Calculated properties

monoclinic Li₂CaMgAl₂N₄ (space group Pc) by PBEsol ΔSCF, scaled to measurement → est. first 4f-to-5d transition energy of Ce(III) in absorption 2.15 eV
monoclinic Ag₂CdGeSeS₃ (space group Pc) by r2SCAN → ε∞ (r2SCAN) 6.69